formula	space group	case	experimental value	method	remark	result
tetragonal Sr₂TaO₄	I4/mmm	under uniaxial strain of +1.5% in the [100] direction	-	PET-MAD-S 1.6 (machine-learned potential)	-	cell volume per atom 14.6 Å³ per atom
KInSe2	R-3m	-	-	HSE06 hybrid DFT	-	bulk modulus B 40 GPa
orthorhombic Cs₃AuGe₄	Pmmn	under uniaxial strain of -0.5% in the [010] direction	-	DFT (PBEsol)	doubtful	directionally averaged hole effective mass (harmonic mean) 0.405 mₑ
C5H10CdN4O4S2	P212121	at 2 GPa	-	PBEsol+D3(BJ)	-	calculated bandgap energy 3.43 eV
monoclinic Sn₃GeSi₈	Cm	-	-	r2SCAN meta-GGA	-	heat of formation 0.24 eV per atom
Na3Ag3Zn2NiO6	P31m	-	-	HSE06 hybrid DFT	-	highest spin moment of any atom 1.940 μB
Ca2IrNi3P4	P-4m2	-	-	r2SCAN meta-GGA	-	near-Fermi-level density of states (DOS, window half-width ≈ 0.2 eV) 0.532 states/eV per atom
cubic BaSrAgSb	F4̄3m	-	-	PET-MAD-S 1.6 (machine-learned potential)	-	bulk modulus B 33 GPa
TaNbB4	Cmmm	-	-	PET-OMat-S (machine-learned potential)	-	heat of formation -0.67 eV per atom
UAgAl	P63/mmc	-	-	HSE06 hybrid DFT	-	calculated bandgap energy 0.00 eV
ZrS3	Cmcm	at 3 GPa	ZrS3 (P21/m) at ambient pressure: band gap 2.0 eV (roughly, at an unstated temperature)	DFT-LDA	-	calculated bandgap energy 0.63 eV
C6H6AlIO2	P-1	at 1 GPa	-	r²SCAN+D3(BJ)	doubtful	CBM effective mass 3.46 mₑ
monoclinic LaBiO₄	C2/c	-	-	DFT (PBEsol)	-	lowest zone-centre optic mode frequency (negative when imaginary) 92.28 1/cm
orthorhombic NbV₂Sb	Cmcm	-	-	r2SCAN meta-GGA	-	near-Fermi-level density of states (DOS, window half-width ≈ 0.2 eV) 0.784 states/eV per atom
K2Li2RhO4	C2/m	-	-	SevenNet-l3i5 (machine-learned potential)	-	heat of formation -1.37 eV per atom
tetragonal Am₂O₂BrCl	P4mm	-	-	DFT (PBEsol)	-	cell volume per atom 18.2 Å³ per atom
monoclinic SnReS₂Se₂	C2/m	-	-	DFT-LDA	-	net spin moment 0.12 μ_B/atom
orthorhombic CsPbBr3	Pnma	-	volume 39.66 Å³/atom (293 K, diffraction)	r2SCAN meta-GGA	-	cell volume per atom 38.5 Å³ per atom
tetragonal LaCrSi	P4/nmm	-	-	MACE-MPA-0 (machine-learned potential)	-	heat of formation -0.35 eV per atom
cubic Cs₃RbBr₄	Im3̄m	constrained to the Cs₃RbCl₄ lattice	-	HSE06@PBE	-	calculated bandgap energy 5.77 eV
tetragonal TaCoNi₂Al₄	P4/mmm	-	-	r2SCAN meta-GGA	-	net spin moment 0.16 μ_B/atom
orthorhombic TaIr₂Co	Amm2	-	-	HSE06 hybrid DFT	-	heat of formation -0.47 eV per atom
CsRbSn2O3	R-3m	-	-	DFT (PBEsol)	-	median of the energy distribution of optical transitions 4.374 eV
TiPtS3Te	P3m1	-	-	r²SCAN+rVV10	-	cell volume per atom 21.2 Å³ per atom
Cd3Hg2ZnTe6	P3m1	+2.4% biaxial strain in the (0001) plane	-	r2SCAN meta-GGA	-	calculated Eg (direct) 0.339 eV
SrBi2SnO6	R3	-0.8% biaxial strain in the (10-10) plane	-	DFT (PBEsol)	doubtful	directionally averaged hole effective mass (harmonic mean) 9.252 mₑ
monoclinic Pb₄SbBr₅	C2/m	-	-	DFT (PBEsol)	-	lowest zone-centre optic mode frequency (negative when imaginary) 14.65 1/cm
MgB₁₂	-	two-dimensional structure	-	PET-OMat-S (machine-learned potential)	-	heat of formation 0.95 eV per atom
tetragonal Ni₉AuSn₂	P4/mmm	-	-	PBEsol+DMFT	-	largest screened d-shell local moment in the paramagnetic phase 0.283 μB; largest unscreened (instantaneous) d-shell local moment 1.020 μB; quasiparticle mass enhancement 1.827
orthorhombic LiCN	Pmmn	-	-	DFT-LDA	-	θD^el 579.4 K
rhombohedral MgH₁₂TeO₉	R3	-	-	DD-RSH-CAM	-	calculated bandgap energy 7.64 eV
tetragonal Ti₄MoRh₃	P4/mmm	-	-	r²SCAN-L	-	near-Fermi-level density of states (DOS, window half-width ≈ 0.2 eV) 0.865 states/eV per atom